Simulation summary

When AlPCl<sub>8</sub> in P-4, no. 81 is calculated with DFT-PBE, the calculated E<sub>gap</sub> is 2.62 eV.
We ran hybrid DFT (HSE06) on BaFe2O4 in P6322 and found that its calculated E<sub>gap</sub> is 4.60 eV.
We ran hybrid DFT (HSE06) on RbTlF<sub>2</sub> in R-3m, no. 166 and found that its calculated E<sub>gap</sub> is 4.63 eV.
We ran DFT (r2SCAN) on CaNi<sub>3</sub>B<sub>2</sub> in P6/mmm, no. 191 and found that its calculated E<sub>gap</sub> is 0.00 eV.
When PbBi<sub>2</sub>Se<sub>4</sub> in R-3m, no. 166 is calculated with hybrid DFT (HSE06), the calculated E<sub>gap</sub> is 0.90 eV. In experiments on PbBi2Se4 (R-3m), the band gap is 0.32 eV.
We ran hybrid DFT (HSE06) on Ba<sub>2</sub>LaNbO<sub>6</sub> in P2<sub>1</sub>/c, no. 14 and found that its calculated E<sub>gap</sub> is 4.63 eV.
We ran hybrid DFT (HSE06) on AlPO<sub>4</sub>·2H<sub>2</sub>O in P2<sub>1</sub>/c, no. 14 and found that its calculated E<sub>gap</sub> is 7.64 eV.
When LiRu2Cl6 in P-31m is calculated with DFT (r2SCAN), the calculated E<sub>gap</sub> is 0.00 eV.
We ran hybrid DFT (HSE06) on CsLuTiO4 in P4/nmm and found that its calculated E<sub>gap</sub> is 3.37 eV.
We ran hybrid DFT (HSE06) on PbPtF<sub>6</sub> in R-3, no. 148 and found that its calculated E<sub>gap</sub> is 4.11 eV.
When IrTeBr in Pmmn, no. 59 is calculated with hybrid DFT (HSE06), the calculated E<sub>gap</sub> is 0.15 eV.
When CaMoF<sub>6</sub> in P-1, no. 2 is calculated with r2SCAN+U, the calculated E<sub>gap</sub> is 1.89 eV.
When Rb<sub>2</sub>CuInCl<sub>6</sub> in Cmc2<sub>1</sub>, no. 36 (no spin) is calculated with r2SCAN+rVV10, the calculated E<sub>gap</sub> is 0.23 eV.
We ran r2SCAN+rVV10 on η-Hf3N2 in R-3m and found that its calculated E<sub>gap</sub> is 0.00 eV.
We ran r2SCAN+rVV10 on Cs<sub>2</sub>AgCl<sub>4</sub> in P4/mmm, no. 123 and found that its calculated E<sub>gap</sub> is 0.73 eV.
We ran hybrid DFT (HSE06) on Cs<sub>2</sub>BeSn<sub>4</sub> in F-43m, no. 216 and found that its calculated E<sub>gap</sub> is 1.08 eV.
We ran r2SCAN+D4 on N2S5O3 in P1 (no spin) and found that its calculated E<sub>gap</sub> is 1.69 eV.
We ran r2SCAN+rVV10 on TlSbO<sub>3</sub> in P6<sub>3</sub>mc, no. 186 and found that its calculated E<sub>gap</sub> is 2.82 eV.
We ran hybrid DFT (HSE06) on YScSe<sub>3</sub> in Pnma, no. 62 and found that its calculated E<sub>gap</sub> is 2.12 eV.
When cubic ReO3 in Pm-3m is calculated with DFT-PBE, the calculated E<sub>gap</sub> is 0.00 eV. Experiment gives it a band gap of 0 eV (metallic, no gap).
We ran hybrid DFT (HSE06) on Sc3CNCl2 in R3m and found that its calculated E<sub>gap</sub> is 1.18 eV.
We ran hybrid DFT (HSE06) on Bi<sub>2</sub>MgTe<sub>4</sub> in R-3m, no. 166 and found that its calculated E<sub>gap</sub> is 1.22 eV.
We ran GW (G0W0 from r2SCAN) on As<sub>2</sub>TeSe<sub>2</sub> in Cmc2<sub>1</sub>, no. 36 (start: r²SCAN) and found that its calculated E<sub>gap</sub> is 1.86 eV. In experiments on As2TeSe2 (amorphous), the optical gap is 1.0 eV (298 K, glass; edge at 15% transmission, 0.178 cm thick (absorption about 8 cm-1), optical transmission).
When ZrSeS in P2<sub>1</sub>/m, no. 11 is calculated with r2SCAN+rVV10, the calculated E<sub>gap</sub> is 0.86 eV. When ZrSeS (alloy, P-3m1) is measured, the band gap is 1.32 eV (optical absorption).